Computed values

PET-OMAD-S (machine-learned potential) gives Al1 In4 P2 Sb3 (C2, No. 5) a B_0 of 52 GPa. DD-r2SCANH gives Cl3 Y1 (Pmmn, No. 59) a computed energy gap of 7.06 eV. PBEsol predicts that Ba1 Hf1 O6 P2 (R-3, No. 148) has a minimum optical phonon frequency ω_min at the Γ point (imaginary modes negative) of 83.04 cm-1, a one-third of the trace of the high-frequency dielectric tensor of 4.229, a directionally averaged long-wavelength refractive index of 2.056 and an extraordinary minus ordinary refractive index of -0.111. BLYP gives Ba1 Mo1 O8 V2 (P-3m1, No. 164) a magnetic moment of 0.15 μ_B/atom. SevenNet-l3i5 (machine-learned potential) gives C8 Si5 Ta3 (P3m1, No. 156) (remark: without LO-TO splitting) a highest optical phonon frequency at Γ of 818 cm-1. PBE+U predicts that As2 Co1 Li1 O7 (C2, No. 5) has a max. atomic spin moment m_s of 3.120 Bohr magnetons. r²SCAN gives Cr1 Rh5 (P4/mmm, No. 123) (under uniaxial strain of -1.2% in the [100] direction) an average volume per atom of 13.3 Å3/atom. CHGNet 0.3.0 (machine-learned potential) gives Cu1 F1 Se1 Sr1 (P4/nmm, No. 129) ((001) biaxial strain, ε = -1.5%) a ΔE vs. the undeformed cell of 1.616 meV atom⁻¹ and a mean in-plane stress (negative in compression) of -0.915 GPa. r²SCAN gives cubic antiperovskite Ba3SnO ((001) biaxial strain, ε = -3%) a ΔE vs. the undeformed cell of 17.02 meV atom⁻¹ and a mean in-plane stress (negative in compression) of -2.972 GPa. mBJ gives delafossite CuAlO2 (R-3m, No. 166) (ε = +3% along [1-100], all other strain components zero) a computed smallest direct gap of 3.199 eV. MGGAC gives Ag2CaCl4 (C2/m) (remark: doubtful) a harmonic mean of the directional hole effective masses of 1.606 m_0. r²SCAN predicts that InMnAu2 (Fm-3m) has a formation enthalpy of -0.26 eV atom⁻¹. MACE-MPA-0 (machine-learned potential) gives Ag3 Bi1 O4 (P-43m, No. 215) an average volume per atom of 17.9 Å3/atom. r²SCAN predicts that Au1 Rh1 Sb2 Ta12 (Pmm2, No. 25) ((001) biaxial strain, ε = -0.8%) has an average volume per atom of 17.6 Å3/atom. PET-OMAD-S (machine-learned potential) predicts that I1 In2 Li1 S3 (Cm, No. 8) has a modulus of rigidity (Hill average) of 12.76 GPa, a VRH-averaged elastic modulus E of 32.60 GPa, a Poisson's ratio from the Hill-averaged bulk and shear moduli of 0.277, a longitudinal acoustic velocity (polycrystalline average) of 3.173 km s⁻¹, a polycrystalline transverse sound velocity of 1.762 km s⁻¹ and a Debye temperature from elastic constants of 195.9 K. GLLB-SC predicts that Cd1 Ga1 Li1 Se4 Zn1 (I-4, No. 82) ((110) biaxial strain, ε = +0.75%) has a computed energy gap of 2.63 eV. HSE06 gives Nb2TiVO8 (Cmmm) a formation enthalpy of -2.83 eV atom⁻¹. r2SCAN+rVV10 predicts that Sn5Ge3O8 (P4mm) (P4mm order with 17% unlike pairs) has a formation enthalpy of -1.33 eV atom⁻¹. r²SCAN gives Nb1 S5 Te3 W3 (P3m1, No. 156) a density of states N(E) averaged over approximately E_F ± 0.4 eV of 0.270 states/eV per atom. r²SCAN predicts that Ca1 Cd1 Mo2 O8 (I-4, No. 82) has a formation enthalpy of -2.38 eV atom⁻¹. HSE06+D3 gives Br1 Fe1 N3 O3 (P6_3mc, No. 186) (under 1 GPa pressure) a lattice parameter a of 7.166 Å, a c-axis length of 6.094 Å, a volumetric mass density of 2.767 g/cc, a mean nearest-neighbour distance of 1.363 Å, a smallest first-neighbour distance of iron of 1.650 Å and a longest center-to-vertex distance in the Fe coordination polyhedron of 1.650 Å. r²SCAN predicts that Pb3ZnS4 (P-43m) has an absorption edge at α = 10 μm⁻¹ of 2.009 eV, an optical reflectivity at a wavelength of 589 nm of 29.18 %, a 589 nm refractive index of 3.237, an imaginary part of the refractive index at 589 nm of 0.575, a 193 nm refractive index of 1.218 and an imaginary part of the refractive index at 193 nm of 1.786. HSE06 predicts that In2 Mg1 N4 Si1 (I-42m, No. 121) ((001) biaxial strain, ε = +1.6%) has a strain component in the direction normal to (001) of -2.142 %. MACE-MPA-0 (machine-learned potential) gives Mn3Ir (I4/mmm) (+2.4% biaxial strain in the (001) plane) an average volume per atom of 12.6 Å3/atom. MGGAC predicts that F1 La1 Te1 (P4/nmm, No. 129) has a harmonic mean of the directional hole effective masses of 0.438 m_0. PBEsol gives Cl4 Cs2 I2 Sn1 (I4/mmm, No. 139) a formation enthalpy of -1.45 eV atom⁻¹. HSE06 predicts that P5 Sb1 Sr6 (P31m, No. 157) has a volumetric mass density of 3.707 g/cc, a mean nearest-neighbour distance of 2.755 Å, a lattice parameter a of 8.233 Å, a c-axis length of 6.123 Å and a mean bond length between the Sr site and its 6 nearest neighbours of 3.168 Å. r2SCAN+D3(BJ) gives C12H6N2O2S2 (P2_1/c, No. 14) (under 4 GPa pressure) a lattice parameter a of 7.563 Å, a b-axis length of 4.485 Å, a c-axis length of 15.16 Å, a volumetric mass density of 1.980 g/cc, a mean nearest-neighbour distance of 1.222 Å and a smallest first-neighbour distance of hydrogen of 1.029 Å. In the lab, C12H6N2O2S2 (P21/c) shows a = 8.236 Å (single crystal, 171 K, single-crystal X-ray diffraction, on the paper's own axes). HSE06 gives C4 Mn1 N6 (P4_2/mnm, No. 136) (remark: not the ground state) a max. atomic spin moment m_s of 4.540 Bohr magnetons. Experiment gives C4 Mn1 N6 (Pnnm) an ordered moment of 4.61 μB (for Mn, neutron powder diffraction). HSE06 gives Ca1 Hf1 Na2 Te4 (P2/m, No. 10) a smallest first-neighbour distance of hafnium of 2.890 Å and a longest center-to-vertex distance in the Hf coordination polyhedron of 2.951 Å. r2SCAN+SOC gives Zr4Ta4SiGe3 (Pm) a density of states N(E) averaged over approximately E_F ± 0.4 eV of 0.510 states/eV per atom. PET-OMat-S (machine-learned potential) predicts that Cu2 Pt2 Zn1 (R-3m, No. 166) has a formation enthalpy of -0.11 eV atom⁻¹.